Computed values

Formula & Symmetry & System & expt. & Theory & Remark & Result \\
\hline
Cu4O3 & #141 & - & ordered moment 0.46 μB (single crystal, for Cu, single-crystal neutron diffraction) & r²SCANh & - & spin moment of Cu 0.67 μB \\
P-phase NaNbO3 & #57 & - & a = 5.514, b = 5.562, c = 15.55 Å (diffraction, on the paper's own axes) & BLYP & - & lattice constant a 5.614 Å; lattice constant b 5.705 Å; lattice constant c 15.692 Å \\
CsTa3O6(SeO3)2 & P-3m1 & on the r2SCAN structure & - & PBEsol with ACBN0's U's & - & computed band gap 3.7 eV \\
scheelite SrWO4 & - & - & a = 5.41, c = 11.92 Å (H0_4 type) & B3LYP & - & lattice constant a 5.498 Å; lattice constant c 12.133 Å \\
tetragonal CsPb2Br5 & #140 & - & bulk modulus 11.5 GPa (tetragonal layered, high-pressure diffraction) & PBE+D3 & - & bulk modulus 16 GPa \\
Bi2MnTe4 & #166 & - & ordered moment 4.04 μB (for Mn, 10 K, neutron powder diffraction) & LDA & - & spin moment of Mn 3.99 μB \\
TbPO4 & #141 & - & - & r²SCAN+D3 & - & isotropic shear modulus 65.4 GPa; isotropic Young's modulus 172 GPa; isotropic Poisson's ratio 0.319; elastic constant C11 300 GPa; elastic constant C12 32.0 GPa; elastic constant C13 104 GPa \\
Ba2B6O9(OH)4 & P21 & - & - & r²SCANh & - & computed band gap 7.0 eV \\
CsTmCdTe3 & Cmcm & - & a = 4.457, b = 16.824, c = 11.696 Å (293 K, diffraction, on the paper's own axes) & revTPSS & - & lattice constant a 4.454 Å; lattice constant b 17.200 Å; lattice constant c 11.640 Å \\
YNiSi3 & Cmmm & - & - & MS2 & - & formation energy -0.6 eV per atom \\
Tl2CdSnSe4 & #121 & on the r2SCAN+rVV10 structure & band gap 1.39 eV (optical) & QSGW & - & computed band gap 1.9 eV \\
alpha-MnS & Fm-3m & - & volume 17.82 Å³/atom (diffraction) & r²SCAN+D3 & D3 may have made this false & volume 17 Å³ per atom \\
Ca3ZrSi2O9 & P21/c & - & - & PBE0 & - & electronic permittivity 2.97 \\
marcasite-type RuSb2 & Pnnm & - & formation enthalpy -50.4 kJ/mol (give or take 0.016, by direct synthesis calorimetry) & r²SCAN+D3 & - & formation energy -0.3 eV per atom \\
AlB2-type HfB2 & #191 & - & - & RPBE & - & elastic constant C33 426 GPa; elastic constant C44 247 GPa; elastic constant C66 256 GPa \\
HgF & I4/mmm & - & volume 18.25 Å³/atom (diffraction) & PBE+D3 & - & volume 19 Å³ per atom \\